First-principles data

Al5Ru2Co2Rh (P4/mmm, tetragonal) was studied in optB88-vdW, where its formation energy equals -0.72 eV per atom.
Within r²SCAN, Zn3Ni2Hf2 (C2/m, monoclinic) is found to have a volume of 14.8 Å³ per atom.
Within rVV10, SnSe (P21/m, monoclinic) (-2% uniaxial strain along [100]) is found to have a longest distance from Sn to its first shell of neighbours of 2.983 Å and a mean transverse strain of 0.574 %.
Within PBEsol, Sn3SeTe2 (P-3m1, trigonal) (-1% uniaxial strain along [0001]) is found to have a lowest optical phonon at the zone centre (negative if imaginary) of 26.39 cm⁻¹.
Mg3Pd4Hg2 (P-3m1) was studied in r²SCAN, where its density equals 9.829 g/cm³, its mean distance to the nearest neighbour equals 2.727 Å, its lattice constant a equals 4.553 Å, its lattice constant c equals 8.467 Å and its mean distance from the Hg site to its 14 nearest neighbours equals 2.977 Å.
MnTlF3 (Pm-3m, cubic) (-1% uniaxial strain along [001]) was studied in AM05, where its largest spin moment on one atom equals 4.509 μB. As measured, unstrained MnTlF3 (cubic perovskite, Pm-3m) has an ordered moment of 4.9 μB (for Mn, 4.2 K, neutron diffraction).
Within PET-OMAD-S (machine-learned potential), Zn4TaSc (P63mc, hexagonal) is found to have a shear modulus (Hill average) of 60.44 GPa, a Young's modulus (Hill average) of 154.9 GPa, an elastic constant C11 of 202.3 GPa, an elastic constant C12 of 73.99 GPa, an elastic constant C13 of 79.31 GPa and an elastic constant C33 of 194.8 GPa.
Co2Y2LaB2O3 (I4/mmm, tetragonal) was studied in PBEsol, where its volume equals 12.3 Å³ per atom.
Within TPSS, TiZr3Ba4O12 (P4/mmm, tetragonal) (at 2 GPa) (remark: doubtful) is found to have a hole mass (harmonic mean over directions) of 1.415 m_e.
C5H13Cl3N2Cd (P21, monoclinic) was studied in HSE06+D3, where its calculated band gap equals 5.86 eV.
Within HSE06, AlGaIr4Mn2 (P4/mmm, tetragonal) is found to have a net magnetic moment of 1.07 μB per atom.
Sn3GeSi2 (C2221, orthorhombic) was studied in HSEsol (remark: doubtful: it includes the strain energy of another functional's geometry), where its energy relative to the I-4m2 order equals -0.464 meV/atom.
Within rMS-RPBEl, Zn7W (Fm-3m, cubic) is found to have a density of states within about 0.2 eV of the Fermi level of 0.256 states/eV per atom.
Within LDA, WC-type MoN (P-6m2, hexagonal) is found to have a bulk modulus of 395 GPa. In experiments on MoN (δ, hexagonal), the bulk modulus is 345 GPa.
Within vdW-DF-cx, IrBr2I2 (Cmmm, orthorhombic) is found to have a density of states within about 0.2 eV of the Fermi level of 0.975 states/eV per atom.
Within N12, InHg2CuS4 (Cm, monoclinic) (-3.6% biaxial strain in the (100) plane) is found to have an energy relative to the unstrained cell of 20.84 meV/atom and a mean in-plane stress, positive in tension of -3.868 GPa.
Within AK13, BiScCa2O6 (Fm-3m, cubic) is found to have a calculated band gap of 2.99 eV.
TaTiLuO6 (P-31c, trigonal) (on the lattice of LaTiTaO6) was studied in MN15, where its calculated band gap equals 6.70 eV.
Within MEAM (force field), 15R-SiC (R3m) (+0.8% uniaxial strain along [1-100]) is found to have a volume of 10.4 Å³ per atom. Experiment gives unstrained SiC (P3m1) a volume of 10.35 Å³/atom (diffraction).
Within HSE06, Zr6CSn (R-3, rhombohedral) is found to have a lowest optical phonon at the zone centre (negative if imaginary) of 68.66 cm⁻¹.
TaS3 (P21/m, monoclinic) was studied in r²SCAN+rVV10 (remark: doubtful: a missing or small moment may come from starting with too little spin, or none), where its calculated band gap equals 0.00 eV. When TaS3 (orthorhombic, C2221) is measured, the band gap is 0.14 eV (Peierls (CDW) gap 2Δ, below the Peierls transition, resistivity).
Within r²SCAN, Cd4SSe2Te (P-4m2, tetragonal) (-0.5% uniaxial strain along [001]) is found to have a hole mass (harmonic mean over directions) of 0.256 m_e, an energy relative to the unstrained cell of 0.058 meV/atom and a uniaxial stress, positive in tension of -0.111 GPa.
D022 Pt3V (I4/mmm, tetragonal) (-3% uniaxial strain along [001]) was studied in LDA, where its net magnetic moment equals 0.06 μB per atom. In experiments on unstrained Pt3V (I4/mmm), the saturation moment per atom is 0.025 μB (4.2 K, high-field magnetization to 150 kOe).
Within LDA, NbTe2 (Fmm2, orthorhombic) is found to have a volume of 25.1 Å³ per atom. When NbTe2 (C2/m) is measured, the volume is 26.20 Å³/atom (diffraction).